| crystal | symmetry | system | experimental value | method | remark | result |
|---|---|---|---|---|---|---|
| Fe5V4Ge | P4/mmm | - | - | OFR2 | - | atomic volume 11.6 Å³/atom |
| Ga2In | I4/mmm | ε_[100] = +2%, uniaxial | - | hybrid DFT (HSE06) | doubtful: differences from other cells or methods may come from unequal k-meshes, smearings or other settings | strain energy per atom -0.369 meV/atom; tension-positive uniaxial stress -0.797 GPa |
| Ta3Si | I-4 | - | - | DFT (PBEsol) | - | atomic volume 16.6 Å³/atom |
| FeTaScGe2 | C2/m | cell parameters taken from ScZrFeGe2 | - | DFT (r2SCAN) | - | Debye temperature ΘD from the average sound velocity 348.9 K |
| Pb6S5Se | C2/m | ε_[100] = +0.8%, uniaxial | - | SevenNet-l3i5 (machine-learned potential) | - | atomic volume 27.7 Å³/atom |
| TaSr2O4 | I4/mmm | ε_[100] = +1.5%, uniaxial | - | DFT (r2SCAN) | - | length of lattice vector c 12.61 Å; mass density 6.749 g cm⁻³; mean nearest-neighbor separation 2.142 Å; minimum first-shell distance around O 2.007 Å; largest O–ligand distance in the first coordination shell 2.045 Å; mean transverse strain ε_trans -0.290 % |
| ZrHf3O8 | Cmmm | - | - | hybrid DFT (HSE06) | doubtful: it includes the strain energy of another functional's geometry | E_form -3.56 eV atom⁻¹ |
| AlCu8 | I4/mmm | - | - | MACE-MPA-0 (machine-learned potential) | - | E_form -0.09 eV atom⁻¹ |
| GaCu2Sc2 | P4/mbm | +2.4% strain along [110], no Poisson relaxation | - | DFT (PBEsol) | doubtful | mean density of states in a window of roughly ±0.2 eV centred on EF 0.725 states/eV per atom; strain energy per atom 4.315 meV/atom |
| MoWSe4 | Cmm2 | - | MoWSe4 (alloy, P63/mmc): smallest direct gap 1.56 eV (optical absorption at room temperature) | SCAN+rVV10 | - | computed minimum vertical band gap 1.492 eV |
| In4GeBi2Te | I-42m | cell parameters taken from In4GeSb2Te | - | B1WC | doubtful: the run may have ended in a false, metastable or unconverged electronic or spin state | computed VBM–CBM gap 0.28 eV |
| rutile manganese dioxide | - | (001) plane strained biaxially by +1.5%, remaining dimensions unchanged | - | hybrid DFT (HSE06) | - | mean nearest-neighbor separation 1.876 Å; minimum first-shell distance around Mn 1.876 Å; largest Mn–ligand distance in the first coordination shell 1.918 Å |
| HfRuGe | Pnma | - | - | DFT (r2SCAN) | - | mean density of states in a window of roughly ±0.4 eV centred on EF 0.341 states/eV per atom; energy relative to the P-62m phase 42.75 meV/atom |
| carbon tetrafluoride | C2/c | - | - | DFT (LDA) | doubtful | mh* (harmonic average over directions) 6.914 m₀ |
| SnCaBaAs2 | Cmc2_1 | - | - | PET-MAD-S 1.6 (machine-learned potential) | - | atomic volume 30.5 Å³/atom |
| NiCoCeAs2 | P4/nmm | - | - | DFT (r2SCAN) | - | lattice parameter a 4.171 Å; length of lattice vector c 9.169 Å; mass density 8.485 g cm⁻³; mean nearest-neighbor separation 2.498 Å; minimum first-shell distance around Ce 3.089 Å; largest Ce–ligand distance in the first coordination shell 3.503 Å |
| Mo2Ti2N3 | I4/mmm | - | - | PET-OMat-S (machine-learned potential) | - | frequency of the lowest Γ-point optical mode (negative values denote imaginary frequencies) 96.05 1/cm |
| Pt2GeSi | P4/nmm | - | - | DFT (PBEsol) | - | atomic volume 15.0 Å³/atom |
| Bi2ScSb | Cmc2_1 | - | - | hybrid DFT (HSE06) | - | computed VBM–CBM gap 0.00 eV |
| Mn3Pt4Cu | P4/mmm | - | - | PBEsol+SOC | not the ground state | magnetization M 1.53 Bohr magnetons per atom |
| hexagonal tungsten disilicide | P6_222 | ε_[0001] = +1%, uniaxial | - | SCAN | - | median optical transition energy E_med 3.569 eV; strain energy per atom 1.409 meV/atom; tension-positive uniaxial stress 3.436 GPa |
| In2Ta3Zr3 | I4mm | cell parameters taken from Ta3Nb3In2 | - | AM05 | - | mean density of states in a window of roughly ±0.2 eV centred on EF 0.747 states/eV per atom |
| PtCo2 | P-3m1 | (0001) plane strained biaxially by +2%, remaining dimensions unchanged | - | DFT (PBEsol) | - | mean biaxial stress (tension positive) 10.86 GPa |
| Sn3P4 | P-43m | (111)-plane biaxial strain: +0.8% | - | DFT (r2SCAN) | - | threshold energy for strong absorption (10 per micrometer) 1.766 eV; reflectance at 589 nm 40.76 %; index of refraction n for 589 nm light 4.270; optical constant k at λ = 589 nm 1.031; index of refraction n for 193 nm light 1.211; optical constant k at λ = 193 nm 2.562 |